1. Cu2MnO5Si [#129]: PBE+U mean atomic volume 11.0 A^3/atom
2. Ge3O8Si [#148]: PBE (remark: doubtful) hole effective mass (harmonic mean over directions) 0.932 m0
3. cadmium tin zinc oxide CdSn2ZnO4 [#44], at 1.5 GPa: LDA mean atomic volume 15.3 A^3/atom
4. HfZr2SiO8 [I-4], at 10 GPa: PBE mean atomic volume 10.4 A^3/atom
5. barium lead zirconium oxide BaPbZr2O6 [#38]: PBE lattice parameter a 8.395 Å, b 5.938 Å, c-axis length 6.015 Å, theoretical density 6.901 g/cc, mean nearest-neighbor separation 2.174 Å
6. strontium stannate [#74]: MACE-MPA-0 (machine-learned potential) relative energy vs. the I4/mcm polymorph -4.91 meV/atom
7. CsPb2I5 [I4/mcm]: LDA calculated energy band gap 1.85 eV
8. MoSSe [#187], -1% biaxial strain in the (0001) plane: GFN1-xTB (tight binding) (remark: doubtful: it relaxed to a cell whose proportions differ from the given one's by over 8%) mean atomic volume 18.7 A^3/atom
9. CaTiSiO5 [C2/c], +4.5% biaxial strain in the (100) plane, other dimensions held: SevenNet-0 (machine-learned potential) E_strained − E_unstrained 44.61 meV/atom, direction-averaged in-plane stress σ_ip (positive for tension) 12.26 GPa
10. ZrNbC2 [R-3m]: PBEsol density of states within about 0.2 eV of the Fermi energy 0.295 states/eV per atom
11. CdSSeZn [#25], +1.6% uniaxial strain along [001], other dimensions held: r²SCANh calculated energy band gap 1.88 eV [experiment: Cd0.5Zn0.5S0.5Se0.5 (wurtzite, P63mc): band gap = 2.45 eV (film, 300 K, optical transmission)]
12. copper tin tungsten oxide Cu2SnWO6 [#148]: PET-MAD-S 1.6 (machine-learned potential) (remark: without LO-TO splitting) top zone-centre optical mode 772 cm^-1
13. CdI2-type hafnium diselenide, +1% biaxial strain in the (0001) plane: PBE+D3(BJ) lattice parameter a 3.753 Å, c-axis length 6.042 Å, theoretical density 7.580 g/cc, mean nearest-neighbor separation 2.677 Å, shortest Se–neighbor distance in the first coordination shell 2.677 Å, longest center-to-vertex distance in the Se coordination polyhedron 2.677 Å [experiment: unstrained HfSe2 (P-3m1): density = 7.46 g/cm³; unstrained HfSe2 (octahedral coordination, P-3m1): a = 3.748, c = 6.159 Å]
14. Ir-Cu-Al compound IrCuAl [#74], at 12 GPa: PBEsol mean atomic volume 13.2 A^3/atom
15. Ba2F2GaO4Sc [#139], -0.5% biaxial strain in the (110) plane: LDA lattice parameter a 5.633 Å, c-axis length 8.177 Å, theoretical density 6.288 g/cc, mean nearest-neighbor separation 2.143 Å, shortest F–neighbor distance in the first coordination shell 2.042 Å, longest center-to-vertex distance in the F coordination polyhedron 2.047 Å
16. scandium tantalum sulfide ScTaS2 [#164], +1.5% biaxial strain in the (11-20) plane: SevenNet-l3i5 (machine-learned potential) mean atomic volume 16.7 A^3/atom
17. aluminum vanadium carbide AlVC2 [#160]: PBE lattice parameter a 3.274 Å, c-axis length 15.42 Å, theoretical density 3.548 g/cc, mean nearest-neighbor separation 1.905 Å
18. alpha-Mg3Bi2 [P-3m1]: mBJ calculated energy band gap 0.34 eV [experiment: Mg3Bi2 (amorphous): optical gap = 0.26 eV (film, 85 K, as deposited, unannealed, optical absorption)]
19. magnesium zinc oxide MgZnO2 [#166], -4.5% biaxial strain in the (0001) plane, other dimensions held: PBEsol E_strained − E_unstrained 57.76 meV/atom, direction-averaged in-plane stress σ_ip (positive for tension) -23.40 GPa
20. delta-vanadium nitride: PBE mean atomic volume 8.8 A^3/atom [experiment: volume = 8.82 Å³/atom (293 K, diffraction)]
21. rock-salt niobium monocarbide: PBE (remark: without LO-TO splitting) top zone-centre optical mode 522 cm^-1 [experiment: zone-centre TO phonon = 17 THz (zone-centre optical mode, TO and LO not distinguished)]
22. zircon gadolinium vanadate, -1% biaxial strain in the (110) plane: PBE lattice strain Δd/d_0 of the (110) planes 1.344 %
23. magnesium zinc oxide Mg2Zn3O5 [#44], +1% biaxial strain in the (001) plane, other dimensions held: r²SCAN+D3(BJ) calculated smallest direct gap 1.917 eV [experiment: Zn0.6Mg0.4O (alloy, wurtzite, P63mc): optical gap = 4.35 eV (film, 298 K, direct-gap plot, excitonic edge, barrier layer, optical transmittance)]
24. Hf5ZrN6 [P2/m], +1% biaxial strain in the (001) plane: PBE calculated energy band gap 0.00 eV
25. Li2AgNbO4 [P-6m2], at 12 GPa: rSCAN density of states within about 0.2 eV of the Fermi energy 0.172 states/eV per atom
26. α-gallium phosphate [#152]: PBE+D3(BJ) electron band mass 0.52 m0
27. demicheleite-(Br) (bismuth sulfobromide) [#62]: r²SCAN+D4 hole effective mass (harmonic mean over directions) 1.106 m0
28. In2GaN2Sb [P3m1]: PET-MAD-S 1.6 (machine-learned potential) mean atomic volume 19.0 A^3/atom
29. Hg5S2Se2Te [#44]: PBE calculated energy band gap 0.00 eV
30. BrCl2K3 [#164], +2% biaxial strain in the (0001) plane: GW (G0W0 from PBE) calculated smallest direct gap 7.290 eV
31. Al2AsSb [#160], +3% uniaxial strain along [11-20]: SevenNet-0 (machine-learned potential) lowest optical phonon frequency at Γ (imaginary shown as negative) 67.63 cm^-1
32. lithium vanadium oxide Li8VO6 [#148], at 2.5 GPa: LAK total magnetic moment per atom 0.07 μB/atom